crystal, symmetry, system, theory, remark, result, observed
aluminium arsenite, "P21/c, no. 14", -, r2SCAN+rVV10, -, shear modulus of elasticity 27 GPa; Young's modulus (Y) 61 GPa, -
Al3AgGd, "I4mm, no. 107", -, DFT (r2SCAN), -, crystallographic density Dx 5.81 g/cm3; formation energy with respect to competing phases 2 meV atom⁻¹; E_coh 3.93 eV atom⁻¹; N(EF) 0.25 per eV per atom, -
Mg3TeS2, "Cmc21, no. 36", -, DFT (r2SCAN), -, V/N 26 Å3/atom, -
Cu2FeSnS4, I-42m, -, r2SCAN+rVV10, -, crystallographic density Dx 4.59 g/cm3; formation energy with respect to competing phases 24 meV atom⁻¹; E_coh 4.09 eV atom⁻¹, density = 4.4 g/cm³ (stannite)
Sn3CoMn2, "Cmmm, no. 65", -, DFT (r2SCAN), -, maximum local magnetic moment 3.46 μB; magnetization 0.81 T; absolute DOS spin polarization at EF 11 %; energetic preference for ferromagnetism over the lowest-lying alternative ordering 12 meV per magnetic atom, -
FeNa4O5, "I4, no. 79", -, r2SCAN+U, -, net spin moment 0.0 μB/atom, -
UScSr2O6, "Fm-3m, no. 225", -, r2SCAN+U, the magnetic order is undecided, maximum local magnetic moment 0.87 μB; magnetization 0.00 T; energetic preference for ferromagnetism over the lowest-lying alternative ordering 0.0 meV per magnetic atom, -
LiCa2C3H, P4/mbm, -, DFT (PBE), -, net spin moment 0.0 μB/atom, -
Fe2Co2RhIr3, P4mm, -, DFT (r2SCAN), -, heat of formation -0.1 eV atom⁻¹, -
BaAu2O4, I41/a, -, hybrid DFT (HSE06), -, calculated VBM–CBM gap 3.1 eV, -
MnCoP8, C2, -, r2SCAN+rVV10, -, heat of formation -0.3 eV atom⁻¹, -
Re2Cr3, "I4/mmm, no. 139", -, DFT (PBE), -, heat of formation 0.1 eV atom⁻¹, -
ScBa2KTe4, "Cmmm, no. 65", -, DFT (r2SCAN), -, net spin moment 0.0 μB/atom, -
YSbO3, R-3, -, r2SCAN+U, -, heat of formation -2.7 eV atom⁻¹, -
LuAgTe2, "R-3m, no. 166", -, r2SCAN+rVV10, -, crystallographic density Dx 8.02 g/cm3; formation energy with respect to competing phases 61 meV atom⁻¹; E_coh 4.13 eV atom⁻¹, "LuAgTe2 (trigonal, CuScS2 type, P3m1): density = 8.06 g/cm³ (X-ray)"
ScTi2Co4Sn, I4/mmm, -, DFT (r2SCAN), -, heat of formation -0.4 eV atom⁻¹, -
CsCl-type TlI, Pm-3m, -, DFT (r2SCAN), -, crystallographic density Dx 7.19 g/cm3; formation energy with respect to competing phases 20 meV atom⁻¹; E_coh 2.41 eV atom⁻¹, "density = 7.45 g/cm³ (cubic, calculated from unit cell), cohesive energy = 98.9 kcal/mol, or 2.14 eV per atom (CsCl type)"
ZnAl2S4, Fd-3m, -, DFT (r2SCAN), -, V/N 18 Å3/atom, volume = 17.88 Å³/atom (diffraction)
Nb2Sc2Li4C3, "P-3m1, no. 164", -, DFT (r2SCAN), -, V/N 17 Å3/atom, -
SrIn2Se4, I422, -, DD-r2SCANH with spin-orbit coupling, -, calculated VBM–CBM gap 3.0 eV, -
Co4Fe, "Pnma, no. 62", -, DFT (PBE), -, net spin moment 1.8 μB/atom, Fe0.2Co0.8 (alloy): saturation moment per atom = 1.95 μB
Ra7O4I6, "C2/m, no. 12", -, r2SCAN+rVV10, -, heat of formation -2.3 eV atom⁻¹, -
LaTlTe2, "Fm-3m, no. 225", -, hybrid DFT (HSE06), -, calculated direct gap Eg^dir 1.39 eV, -
Ni3AlO3N, Pm-3m, -, DFT (r2SCAN), -, calculated direct gap Eg^dir 0.93 eV, -
NiKP3O9, "R3, no. 146", -, DFT (PBE), -, V/N 15 Å3/atom, volume = 14.58 Å³/atom (diffraction)
1T-manganese(IV) oxide, -, compare: structure, DFT-LDA, -, calculated Eg (LDA) 0.25 eV, MnO2 (P42/mnm): band gap = 0.26 eV (powder)
SnCs2I, "I-4, no. 82", -, r2SCAN+rVV10, -, heat of formation -1.1 eV atom⁻¹, -
ZnBrCl, Pmm2, -, r2SCAN+rVV10, -, crystallographic density Dx 3.85 g/cm3; formation energy with respect to competing phases 8 meV atom⁻¹; E_coh 2.70 eV atom⁻¹, -
NaUVO6, P3, -, DFT (r2SCAN), -, heat of formation -2.7 eV atom⁻¹, -
dicalcium cuprate, "Cmcm, no. 63", -, DFT (r2SCAN), -, V/N 13 Å3/atom, Ca2CuO3 (Immm): volume = 12.56 Å³/atom (diffraction)
Ir3LaSi2, "P6/mmm, no. 191", -, DFT (PBE), -, crystallographic density Dx 12.54 g/cm3; E_coh 6.82 eV atom⁻¹; N(EF) 0.32 per eV per atom, -
EuMg, Pm-3m, -, DFT (r2SCAN), -, shear modulus of elasticity 18 GPa; Young's modulus (Y) 43 GPa, -